Computed values

C14H10P4 [P-1] by rVV10 => bulk modulus B 13 GPa
ordered W0.5Mo0.5IrCo2 [Amm2] by r2SCAN meta-GGA => bulk modulus B 278 GPa
Ca4Bi2O [I4/mmm] by HSE06 hybrid DFT => computed minimum direct band gap 1.789 eV
fcc Fe, -1.5% strain applied along the [110] axis by r2SCAN meta-GGA => mass density 7.575 g cm⁻³, average nearest-neighbour interatomic distance 2.446 Å, distance from iron to the furthest atom in its first coordination sphere 2.644 Å, strain averaged over the two transverse directions 1.430 %; vs observed: unstrained Fe (γ, fcc, Fm-3m): density 7.65 g/cm³ (high-temperature phase)
SbSe2 [Pa-3] by HSE06+D3(BJ) => density of electronic states g(E) within roughly 0.4 eV on either side of the Fermi level 0.680 states/eV per atom
rhombohedral Cr2Se3 [R-3], -3% biaxial strain parallel to (0001) by DFT (PBEsol) => V/N 18.7 Å³ per atom; vs observed: unstrained Cr2Se3 (R-3): volume 19.49 Å³/atom (diffraction)
MgNiSn2O6 [R3], (0001)-layered antiferromagnetic order by DFT (PBEsol) => V/N 11.2 Å³ per atom
TiSe2 [R-3m], at 4 GPa by r²SCAN+D3(BJ) => V/N 21.7 Å³ per atom; vs observed: TiSe2 (P-3m1) at ambient pressure: volume 21.80 Å³/atom (diffraction)
Ge3Si2C [P3m1] by DFT-LDA (remark: doubtful: it includes the strain energy of another functional's geometry) => formation energy from the elements 0.41 eV/atom
IrAl8 [I4/mmm], -2.25% biaxial strain parallel to (110) by HSE06 hybrid DFT => V/N 14.9 Å³ per atom
Fe3Co4 [R3] by HSE06 hybrid DFT => total magnetic moment per atom 2.37 μ_B/atom
NbReSTe3 [P3m1] by rVV10 => density of electronic states g(E) within roughly 0.2 eV on either side of the Fermi level 1.040 states/eV per atom
Cr3Cu [P63/mmc] by PET-OMat-S (machine-learned potential) => formation energy from the elements 0.26 eV/atom
Al2NP [R3m], at 2 GPa by HSE06 hybrid DFT => V/N 14.7 Å³ per atom
LaFCl2 [P63/mmc], +0.8% biaxial strain parallel to (0001) by HSE12s => computed minimum direct band gap 6.107 eV
SnReS4 [C2/m] by optB86b-vdW => total magnetic moment per atom 0.17 μ_B/atom
Sc4LiAg3 [P4/mmm] by MS-B86bl => density of electronic states g(E) within roughly 0.2 eV on either side of the Fermi level 0.805 states/eV per atom
cubic BaNbO3, under biaxial strain of +2% in the (110) plane, other dimensions fixed by r2SCAN meta-GGA => average nearest-neighbour interatomic distance 2.240 Å, distance from niobium to the closest atom in its first coordination shell 2.070 Å, distance from niobium to the furthest atom in its first coordination sphere 2.091 Å
WTiTe4 [Cmm2] by HSE06 hybrid DFT => density of electronic states g(E) within roughly 0.2 eV on either side of the Fermi level 0.276 states/eV per atom
Hg3STe2 [Imm2] by r2SCAN meta-GGA (remark: without LO-TO splitting) => highest optical phonon frequency at Γ 238 cm^-1
ZrSi2 [Cmcm] by r2SCAN meta-GGA => R(589 nm) 52.07 %, refractive index n (λ = 589 nm) 4.276, optical constant k at λ = 589 nm 2.801, refractive index n (λ = 193 nm) 1.688, optical constant k at λ = 193 nm 2.982; vs observed: refractive index 3.544
Co2Ga2Se5 [P-3m1], at 3 GPa by HSE06 hybrid DFT (remark: doubtful) => density of electronic states g(E) within roughly 0.2 eV on either side of the Fermi level 0.146 states/eV per atom
TaTi7N4 [P3m1] by r2SCAN meta-GGA => density of electronic states g(E) within roughly 0.4 eV on either side of the Fermi level 0.646 states/eV per atom
Sb4SeTe5 [Imm2] by SevenNet-l3i5 (machine-learned potential) (remark: without LO-TO splitting) => highest optical phonon frequency at Γ 136 cm^-1
CrV2CN2 [Fmmm] by r2SCAN meta-GGA => density of electronic states g(E) within roughly 0.4 eV on either side of the Fermi level 0.533 states/eV per atom, largest atomic spin magnetic moment 1.968 μB
ordered BaCoSi0.25Ge0.75 [I4mm] by r2SCAN meta-GGA => density of electronic states g(E) within roughly 0.4 eV on either side of the Fermi level 0.686 states/eV per atom
Au4BSi [C2/m] by AM05 => computed electronic band gap 0.00 eV
C16H11BrO [P21/c], at 3 GPa by HSE06+D3 (remark: doubtful) => electron band mass 4.72 mₑ
FeCoAl2 [I41/amd] by DFT (PBEsol) => transverse sound velocity vt of the polycrystalline aggregate 4.368 km/s, Debye temperature derived from elastic moduli 642.0 K
MAX-phase V2GaC, +1% biaxial strain parallel to (0001) by HSE12 => V/N 11.6 Å³ per atom
BaCu2O2 [I41/amd] by HSE06 hybrid DFT => computed minimum direct band gap 2.686 eV
MgV2O4 [Cmcm] by r2SCAN meta-GGA (remark: not the ground state; doubtful) => V/N 9.6 Å³ per atom; vs observed: MgV2O4 (Fd-3m): volume 10.66 Å³/atom (diffraction)